r2SCAN gives the (001) surface plane of monoclinic Cr₃Rh₄ (No. 12) (t_film = 11.6 Å) an electronic density of states near the Fermi level (within about 0.2 eV) of 1.241 states/eV per atom.

LDA predicts that a neutral Ca-site vacancy (11-fold site) in hexagonal Ca₆NiAs₂ (No. 189) (supercell size: 27 atoms, reference: pure elements) (remark: doubtful: it includes the strain energy of another functional's geometry) has a formation enthalpy of 1.51 eV.

r2SCAN gives the (112̄0) surface plane of rhombohedral Ag₂CuAl₂ (No. 160) (t_film = 5.7 Å) a surface energy of 1.06 J m⁻².

LDA predicts that orthorhombic K₃NbO₂S₂ (No. 42) (remark: doubtful: it includes the strain energy of another functional's geometry) has an enthalpy of formation of -1.90 eV per atom.

PBEsol gives a P-on-N substitution (next to 1 Al, 2 Ga and 1 Sc) in orthorhombic ScGa₂AlN₄ (No. 38) (1 of 16 replaced) a substitution energy of 2.44 eV.

HSE06 gives Cl substituting for F (site 3 of 4) in BaMgF4 (Cmc21) (12.5% Cl) a calculated max. energy gap near E_F of 7.396 eV and a calculated occupied-unoccupied gap of 7.396 eV. Experiment gives undoped BaMgF4 (Cmc21) an optical gap of 9.5 eV (absorption onset from transmission and excitation spectra).

SevenNet-l3i5 (machine-learned potential) gives SrMgCuF8 (Cm) a Γ-point frequency of the computational cell's topmost phonon branch of 508.4 cm^-1.

HSE06 gives a neutral Pt-site vacancy (next to 2 Pd, 8 Pt and 2 Ru) in tetragonal RuPt₆Pd (No. 123) (cell size N_atoms = 32) an electronic density of states near the Fermi level (within about 0.4 eV) of 0.916 states/eV per atom.

PBEsol+U+D3 gives a Mg-on-Cu substitution in orthorhombic CuGeO₃ (No. 51) (x_Mg = 25%) (remark: not the ground state) a net spin magnetic moment per cell of 3 μB and a largest on-site spin moment of 0.696 μB.

r2SCAN gives the (11-20) surface of InAl3P2As2 (R3m) (10.0 Å film) a surface energy of 0.83 J m⁻².

r2SCAN+D3(BJ) predicts that monoclinic TaSnPt₂Se₈ (No. 6) has an electronic density of states near the Fermi level (within about 0.4 eV) of 0.235 states/eV per atom.

r2SCAN+D3(BJ) predicts that a neutral Te-site vacancy (next to 3 Bi and 3 Sb) in trigonal BiSb₂Te₃ (No. 164) (supercell size: 48 atoms, reference: pure elements) has a formation enthalpy of 1.99 eV.

r2SCAN gives the (0001) surface plane of rhombohedral Cu₅Al₂ (No. 166) (t_film = 14.3 Å) a surface energy of 1.63 J m⁻².

SCAN gives trigonal In₅BN₃P₃ (No. 156) (remark: doubtful: it includes the strain energy of another functional's geometry) an enthalpy of formation of -0.02 eV per atom.

PBEsol gives the (101̄0) surface plane of hexagonal Ni₆Ge₂Si (No. 189) (t_film = 22.2 Å) a surface energy of 1.98 J m⁻².

HSE06 predicts that cubic V₁₅Rh (No. 221) has an electronic density of states near the Fermi level (within about 0.4 eV) of 1.123 states/eV per atom.